DFT results

With Boltzmann equation in r2SCAN+rVV10, we obtain for Zn2Ge2AsP3 in No. 5 a relative coherence contribution to the lattice thermal conductivity at 300 K (BTE, r2SCAN) of 0.29 %, a highest-to-lowest directional ratio of lattice thermal conductivity κl at 300 K obtained by solving the BTE with r2SCAN force constants of 1.19, a minimum principal component of κph(300 K) from the BTE at the r²SCAN level of 26.65 W/m·K, an average relative linewidth ⟨Γ/ω⟩ at 300 K from the r2SCAN phonon Boltzmann equation of 0.67 %, a lattice thermal conductivity (κxx + κyy + κzz)/3 at 300 K (r2SCAN, BTE) of 28.91 W/m·K and a direction-averaged lattice thermal conductivity κL for 50 nm grains at 300 K from dispersion-corrected r2SCAN of 6.4 W/m·K.

With Boltzmann equation in r2SCAN, we obtain for AgZnGaS3 in No. 8 a relative coherence contribution to the lattice thermal conductivity at 300 K (BTE, r2SCAN) of 2.78 %, a lattice thermal conductivity anisotropy κ_max/κ_min at 300 K (r2SCAN) of 1.43, a lowest directional κL at 300 K (r2SCAN) of 2.60 W/m·K, a r2SCAN average phonon linewidth-to-frequency ratio at 300 K of 2.8 % and a lattice thermal conductivity (κxx + κyy + κzz)/3 at 300 K (r2SCAN, BTE) of 3.15 W/m·K.

With Boltzmann equation in r2SCAN+rVV10, we obtain for BaMg5As4 in No. 164 a relative coherence contribution to the lattice thermal conductivity at 300 K (BTE, r2SCAN) of 10.99 %, a r2SCAN+rVV10 anisotropy ratio (max/min) of the lattice thermal conductivity at 300 K of 1.04, a lowest directional κL at 300 K (r2SCAN+vdW) of 1.67 W/m·K, a mean relative phonon linewidth at 300 K (dispersion-corrected r2SCAN) of 3.3 % and a lattice thermal conductivity (κxx + κyy + κzz)/3 at 300 K (r2SCAN, BTE) of 1.71 W/m·K.

Calculations on antifluorite magnesium germanide with Boltzmann equation in r2SCAN yield a relative coherence contribution to the lattice thermal conductivity at 300 K (BTE, r2SCAN) of 2.10 %, a highest-to-lowest directional ratio of lattice thermal conductivity κl at 300 K obtained by solving the BTE with r2SCAN force constants of 1.00, a minimum principal component of κph(300 K) from the BTE at the r²SCAN level of 10.15 W/m·K, an average relative linewidth ⟨Γ/ω⟩ at 300 K from the r2SCAN phonon Boltzmann equation of 1.13 %, a lattice thermal conductivity (κxx + κyy + κzz)/3 at 300 K (r2SCAN, BTE) of 10.15 W/m·K and a r2SCAN orientationally averaged lattice thermal conductivity κ_lat for 50 nm grains at 300 K of 6.4 W/m·K. Experiment gives Mg2Ge (Fm-3m) a thermal conductivity of 0.1 W/(cm K) (298 K, modulated Angström method).

Calculations on Al4TiO8 in No. 12 with Boltzmann equation in r2SCAN yield a relative coherence contribution to the lattice thermal conductivity at 300 K (BTE, r2SCAN) of 3.59 %, a highest-to-lowest directional ratio of lattice thermal conductivity κl at 300 K obtained by solving the BTE with r2SCAN force constants of 2.84, a minimum principal component of κph(300 K) from the BTE at the r²SCAN level of 10.75 W/m·K, a r2SCAN average phonon linewidth-to-frequency ratio at 300 K of 1.4 % and a r²SCAN-calculated mean κph at 300 K of 18.78 W/m·K.

With Boltzmann equation in r2SCAN+D4, we obtain for 3R-gallium(II) selenide a relative coherence contribution to the lattice thermal conductivity at 300 K (BTE, r2SCAN) of 0.17 %, a r²SCAN+rVV10 κl,avg at T = 300 K of 18.3 W/m·K, an average relative linewidth ⟨Γ/ω⟩ at 300 K from the r2SCAN phonon Boltzmann equation of 0.68 %, a minimum principal component of κph(300 K) from the BTE at the r²SCAN level of 1.77 W/m·K and a highest-to-lowest directional ratio of lattice thermal conductivity κl at 300 K obtained by solving the BTE with r2SCAN force constants of 15.09. As measured, GaSe (phase not stated) has a thermal conductivity of 9 W/(m K) (in the basal plane).

With Boltzmann equation in r2SCAN, we obtain for CaCd4O5 in No. 87 a relative coherence contribution to the lattice thermal conductivity at 300 K (BTE, r2SCAN) of 6.01 %, a highest-to-lowest directional ratio of lattice thermal conductivity κl at 300 K obtained by solving the BTE with r2SCAN force constants of 1.05, a minimum principal component of κph(300 K) from the BTE at the r²SCAN level of 7.23 W/m·K, a r2SCAN average phonon linewidth-to-frequency ratio at 300 K of 4.6 % and a lattice thermal conductivity (κxx + κyy + κzz)/3 at 300 K (r2SCAN, BTE) of 7.49 W/m·K.

With Boltzmann equation in r2SCAN, we obtain for cadmium orthosilicate in No. 62 a relative coherence contribution to the lattice thermal conductivity at 300 K (BTE, r2SCAN) of 11.45 %, a lattice thermal conductivity anisotropy κ_max/κ_min at 300 K (r2SCAN) of 1.37, a lowest directional κL at 300 K (r2SCAN) of 1.74 W/m·K, a r2SCAN average phonon linewidth-to-frequency ratio at 300 K of 3.5 % and a lattice thermal conductivity (κxx + κyy + κzz)/3 at 300 K (r2SCAN, BTE) of 1.98 W/m·K.

Calculations on Cu2MgSnTe4 in I-42m with Boltzmann equation in r2SCAN yield a relative coherence contribution to the lattice thermal conductivity at 300 K (BTE, r2SCAN) of 1.20 %, a highest-to-lowest directional ratio of lattice thermal conductivity κl at 300 K obtained by solving the BTE with r2SCAN force constants of 1.20, a minimum principal component of κph(300 K) from the BTE at the r²SCAN level of 5.34 W/m·K, an average relative linewidth ⟨Γ/ω⟩ at 300 K from the r2SCAN phonon Boltzmann equation of 1.56 %, a lattice thermal conductivity (κxx + κyy + κzz)/3 at 300 K (r2SCAN, BTE) of 6.04 W/m·K and a r2SCAN orientationally averaged lattice thermal conductivity κ_lat for 20 nm grains at 300 K of 1.49 W/m·K.

With Boltzmann equation in r2SCAN+rVV10, we obtain for CuZn2AlTe4 in No. 121 a relative coherence contribution to the lattice thermal conductivity at 300 K (BTE, r2SCAN) of 0.84 %, a highest-to-lowest directional ratio of lattice thermal conductivity κl at 300 K obtained by solving the BTE with r2SCAN force constants of 1.03, a minimum principal component of κph(300 K) from the BTE at the r²SCAN level of 12.28 W/m·K, an average relative linewidth ⟨Γ/ω⟩ at 300 K from the r2SCAN phonon Boltzmann equation of 1.00 % and a r²SCAN+rVV10 κl,avg at T = 300 K of 12.5 W/m·K.

Calculations on CuBe2GaS4 in I-42m with Boltzmann equation in r2SCAN yield a relative coherence contribution to the lattice thermal conductivity at 300 K (BTE, r2SCAN) of 0.75 %, a highest-to-lowest directional ratio of lattice thermal conductivity κl at 300 K obtained by solving the BTE with r2SCAN force constants of 1.23, a minimum principal component of κph(300 K) from the BTE at the r²SCAN level of 17.47 W/m·K, an average relative linewidth ⟨Γ/ω⟩ at 300 K from the r2SCAN phonon Boltzmann equation of 0.78 % and a lattice thermal conductivity (κxx + κyy + κzz)/3 at 300 K (r2SCAN, BTE) of 20.10 W/m·K.

Calculations on CuAlTe2 in I-42d with Boltzmann equation in r2SCAN yield a relative coherence contribution to the lattice thermal conductivity at 300 K (BTE, r2SCAN) of 1.00 %, a highest-to-lowest directional ratio of lattice thermal conductivity κl at 300 K obtained by solving the BTE with r2SCAN force constants of 1.01, a minimum principal component of κph(300 K) from the BTE at the r²SCAN level of 9.71 W/m·K, an average relative linewidth ⟨Γ/ω⟩ at 300 K from the r2SCAN phonon Boltzmann equation of 1.10 %, a lattice thermal conductivity (κxx + κyy + κzz)/3 at 300 K (r2SCAN, BTE) of 9.80 W/m·K and a r2SCAN orientationally averaged lattice thermal conductivity κ_lat for 20 nm grains at 300 K of 2.1 W/m·K. Experimentally, it has a thermal conductivity of 5.6 W/(m K) (300 K, less the electrons' part).

With Boltzmann equation in r2SCAN, we obtain for Nd3GaO6 in No. 36 a relative coherence contribution to the lattice thermal conductivity at 300 K (BTE, r2SCAN) of 7.52 %, a highest-to-lowest directional ratio of lattice thermal conductivity κl at 300 K obtained by solving the BTE with r2SCAN force constants of 1.55, a minimum principal component of κph(300 K) from the BTE at the r²SCAN level of 3.77 W/m·K, an average relative linewidth ⟨Γ/ω⟩ at 300 K from the r2SCAN phonon Boltzmann equation of 2.11 % and a r²SCAN-calculated mean κph at 300 K of 4.68 W/m·K.

With Boltzmann equation in r2SCAN, we obtain for Ruddlesden–Popper Sr3Ti2O7 a relative coherence contribution to the lattice thermal conductivity at 300 K (BTE, r2SCAN) of 17.42 %, a highest-to-lowest directional ratio of lattice thermal conductivity κl at 300 K obtained by solving the BTE with r2SCAN force constants of 1.95, a minimum principal component of κph(300 K) from the BTE at the r²SCAN level of 2.91 W/m·K, a r2SCAN average phonon linewidth-to-frequency ratio at 300 K of 4.2 % and a lattice thermal conductivity (κxx + κyy + κzz)/3 at 300 K (r2SCAN, BTE) of 4.76 W/m·K.

With Boltzmann equation in r2SCAN+rVV10, we obtain for ZrTeSe in No. 156 (remark: relaxed again to a c axis 7% shorter than its try's) a relative coherence contribution to the lattice thermal conductivity at 300 K (BTE, r2SCAN) of 0.69 % and an average relative linewidth ⟨Γ/ω⟩ at 300 K from the r2SCAN phonon Boltzmann equation of 1.46 %.

Calculations on γ-calcium orthogermanate with Boltzmann equation in r2SCAN+rVV10 yield a relative coherence contribution to the lattice thermal conductivity at 300 K (BTE, r2SCAN) of 4.94 %, a highest-to-lowest directional ratio of lattice thermal conductivity κl at 300 K obtained by solving the BTE with r2SCAN force constants of 1.57, a minimum principal component of κph(300 K) from the BTE at the r²SCAN level of 5.57 W/m·K, an average relative linewidth ⟨Γ/ω⟩ at 300 K from the r2SCAN phonon Boltzmann equation of 1.48 % and a r²SCAN+rVV10 κl,avg at T = 300 K of 7.7 W/m·K. In the lab, Ca2GeO4 (cunyite, Pnma) shows a thermal conductivity of 0.03 W/(cm K) (298 K, Cr4+-doped laser crystal).

Calculations on cubic antiperovskite Ca3SbN with Boltzmann equation in r2SCAN yield a relative coherence contribution to the lattice thermal conductivity at 300 K (BTE, r2SCAN) of 4.82 %, a highest-to-lowest directional ratio of lattice thermal conductivity κl at 300 K obtained by solving the BTE with r2SCAN force constants of 1.00, a minimum principal component of κph(300 K) from the BTE at the r²SCAN level of 6.62 W/m·K, an average relative linewidth ⟨Γ/ω⟩ at 300 K from the r2SCAN phonon Boltzmann equation of 1.69 % and a lattice thermal conductivity (κxx + κyy + κzz)/3 at 300 K (r2SCAN, BTE) of 6.62 W/m·K.

Calculations on K2Al2Sb2O7 in No. 164 with Boltzmann equation in r2SCAN yield a relative coherence contribution to the lattice thermal conductivity at 300 K (BTE, r2SCAN) of 17.79 %, a highest-to-lowest directional ratio of lattice thermal conductivity κl at 300 K obtained by solving the BTE with r2SCAN force constants of 2.28, a minimum principal component of κph(300 K) from the BTE at the r²SCAN level of 1.10 W/m·K, an average relative linewidth ⟨Γ/ω⟩ at 300 K from the r2SCAN phonon Boltzmann equation of 5.29 % and a r²SCAN-calculated mean κph at 300 K of 2.03 W/m·K.

With Boltzmann equation in r2SCAN, we obtain for Ba2B4Se13 in No. 14 a relative coherence contribution to the lattice thermal conductivity at 300 K (BTE, r2SCAN) of 30.08 %, a lattice thermal conductivity anisotropy κ_max/κ_min at 300 K (r2SCAN) of 1.97 and a r2SCAN average phonon linewidth-to-frequency ratio at 300 K of 2.2 %.

Calculations on Sc3Al5O12 in No. 230 with Boltzmann equation in r2SCAN yield a relative coherence contribution to the lattice thermal conductivity at 300 K (BTE, r2SCAN) of 32.08 %, a highest-to-lowest directional ratio of lattice thermal conductivity κl at 300 K obtained by solving the BTE with r2SCAN force constants of 1.00, a minimum principal component of κph(300 K) from the BTE at the r²SCAN level of 5.16 W/m·K, an average relative linewidth ⟨Γ/ω⟩ at 300 K from the r2SCAN phonon Boltzmann equation of 2.57 % and a lattice thermal conductivity (κxx + κyy + κzz)/3 at 300 K (r2SCAN, BTE) of 5.16 W/m·K.

Calculations on La2ZrO5 in No. 62 with Boltzmann equation in r2SCAN yield a relative coherence contribution to the lattice thermal conductivity at 300 K (BTE, r2SCAN) of 30.11 %, an average relative linewidth ⟨Γ/ω⟩ at 300 K from the r2SCAN phonon Boltzmann equation of 6.76 % and a r²SCAN-calculated mean κph at 300 K of 1.78 W/m·K.

Calculations on Ba3BiBO3 in P63/mmc with Boltzmann equation in r2SCAN+rVV10 yield a relative coherence contribution to the lattice thermal conductivity at 300 K (BTE, r2SCAN) of 5.67 %, a highest-to-lowest directional ratio of lattice thermal conductivity κl at 300 K obtained by solving the BTE with r2SCAN force constants of 1.11, a minimum principal component of κph(300 K) from the BTE at the r²SCAN level of 1.71 W/m·K, an average relative linewidth ⟨Γ/ω⟩ at 300 K from the r2SCAN phonon Boltzmann equation of 3.15 % and a lattice thermal conductivity (κxx + κyy + κzz)/3 at 300 K (r2SCAN, BTE) of 1.83 W/m·K.

Calculations on Gd3AlO in No. 221 with Boltzmann equation in r2SCAN yield a relative coherence contribution to the lattice thermal conductivity at 300 K (BTE, r2SCAN) of 1.00 % and an average relative linewidth ⟨Γ/ω⟩ at 300 K from the r2SCAN phonon Boltzmann equation of 0.80 %.

With Boltzmann equation in r2SCAN, we obtain for pyrochlore lutetium stannate a relative coherence contribution to the lattice thermal conductivity at 300 K (BTE, r2SCAN) of 24.82 %, a highest-to-lowest directional ratio of lattice thermal conductivity κl at 300 K obtained by solving the BTE with r2SCAN force constants of 1.00, a lowest directional κL at 300 K (r2SCAN) of 2.38 W/m·K, an average relative linewidth ⟨Γ/ω⟩ at 300 K from the r2SCAN phonon Boltzmann equation of 5.86 % and a lattice thermal conductivity (κxx + κyy + κzz)/3 at 300 K (r2SCAN, BTE) of 2.38 W/m·K.

With Boltzmann equation in r2SCAN+rVV10, we obtain for Ca4As2S in No. 122 a relative coherence contribution to the lattice thermal conductivity at 300 K (BTE, r2SCAN) of 14.71 %, a highest-to-lowest directional ratio of lattice thermal conductivity κl at 300 K obtained by solving the BTE with r2SCAN force constants of 1.22, a minimum principal component of κph(300 K) from the BTE at the r²SCAN level of 2.13 W/m·K, an average relative linewidth ⟨Γ/ω⟩ at 300 K from the r2SCAN phonon Boltzmann equation of 1.79 % and a lattice thermal conductivity (κxx + κyy + κzz)/3 at 300 K (r2SCAN, BTE) of 2.29 W/m·K.

With Boltzmann equation in r2SCAN+rVV10, we obtain for ZrGeTe4 in No. 36 a relative coherence contribution to the lattice thermal conductivity at 300 K (BTE, r2SCAN) of 1.00 %, a r2SCAN+rVV10 anisotropy ratio (max/min) of the lattice thermal conductivity at 300 K of 7.23, a minimum principal component of κph(300 K) from the BTE at the r²SCAN level of 1.03 W/m·K, a mean relative phonon linewidth at 300 K (dispersion-corrected r2SCAN) of 1.3 % and a lattice thermal conductivity (κxx + κyy + κzz)/3 at 300 K (r2SCAN, BTE) of 3.71 W/m·K.

Calculations on Cd2TeS in No. 156 with Boltzmann equation in r2SCAN+rVV10 yield a relative coherence contribution to the lattice thermal conductivity at 300 K (BTE, r2SCAN) of 1.29 %, a highest-to-lowest directional ratio of lattice thermal conductivity κl at 300 K obtained by solving the BTE with r2SCAN force constants of 1.32, a minimum principal component of κph(300 K) from the BTE at the r²SCAN level of 3.06 W/m·K, an average relative linewidth ⟨Γ/ω⟩ at 300 K from the r2SCAN phonon Boltzmann equation of 2.39 % and a r²SCAN+rVV10 κl,avg at T = 300 K of 3.72 W/m·K.

Calculations on CuCd2GaSe4 in I-42m with Boltzmann equation in r2SCAN yield a relative coherence contribution to the lattice thermal conductivity at 300 K (BTE, r2SCAN) of 3.34 %, a highest-to-lowest directional ratio of lattice thermal conductivity κl at 300 K obtained by solving the BTE with r2SCAN force constants of 1.07, a minimum principal component of κph(300 K) from the BTE at the r²SCAN level of 3.57 W/m·K, an average relative linewidth ⟨Γ/ω⟩ at 300 K from the r2SCAN phonon Boltzmann equation of 3.02 % and a r²SCAN-calculated mean κph at 300 K of 3.73 W/m·K.

Calculations on RhSnS in No. 14 with Boltzmann equation in r2SCAN+rVV10 yield a relative coherence contribution to the lattice thermal conductivity at 300 K (BTE, r2SCAN) of 0.60 %, a highest-to-lowest directional ratio of lattice thermal conductivity κl at 300 K obtained by solving the BTE with r2SCAN force constants of 1.12, a minimum principal component of κph(300 K) from the BTE at the r²SCAN level of 14.90 W/m·K, an average relative linewidth ⟨Γ/ω⟩ at 300 K from the r2SCAN phonon Boltzmann equation of 0.62 % and a lattice thermal conductivity (κxx + κyy + κzz)/3 at 300 K (r2SCAN, BTE) of 15.65 W/m·K.

With Boltzmann equation in r2SCAN+rVV10, we obtain for SnGeTe2 in No. 6 a relative coherence contribution to the lattice thermal conductivity at 300 K (BTE, r2SCAN) of 3.65 %, a highest-to-lowest directional ratio of lattice thermal conductivity κl at 300 K obtained by solving the BTE with r2SCAN force constants of 1.41, a minimum principal component of κph(300 K) from the BTE at the r²SCAN level of 2.08 W/m·K, an average relative linewidth ⟨Γ/ω⟩ at 300 K from the r2SCAN phonon Boltzmann equation of 2.44 % and a r²SCAN+rVV10 κl,avg at T = 300 K of 2.44 W/m·K.

With Boltzmann equation in r2SCAN+rVV10, we obtain for KSnAs in P63mc a relative coherence contribution to the lattice thermal conductivity at 300 K (BTE, r2SCAN) of 2.04 %, a highest-to-lowest directional ratio of lattice thermal conductivity κl at 300 K obtained by solving the BTE with r2SCAN force constants of 1.84, a minimum principal component of κph(300 K) from the BTE at the r²SCAN level of 2.19 W/m·K, an average relative linewidth ⟨Γ/ω⟩ at 300 K from the r2SCAN phonon Boltzmann equation of 1.51 %, a lattice thermal conductivity (κxx + κyy + κzz)/3 at 300 K (r2SCAN, BTE) of 3.42 W/m·K and a direction-averaged lattice thermal conductivity κL for 20 nm grains at 300 K from dispersion-corrected r2SCAN of 1.47 W/m·K.

Calculations on CaSc2S4 in Pnma with Boltzmann equation in r2SCAN yield a relative coherence contribution to the lattice thermal conductivity at 300 K (BTE, r2SCAN) of 12.33 %, a highest-to-lowest directional ratio of lattice thermal conductivity κl at 300 K obtained by solving the BTE with r2SCAN force constants of 2.62, a minimum principal component of κph(300 K) from the BTE at the r²SCAN level of 2.05 W/m·K, an average relative linewidth ⟨Γ/ω⟩ at 300 K from the r2SCAN phonon Boltzmann equation of 1.65 % and a r²SCAN-calculated mean κph at 300 K of 3.4 W/m·K.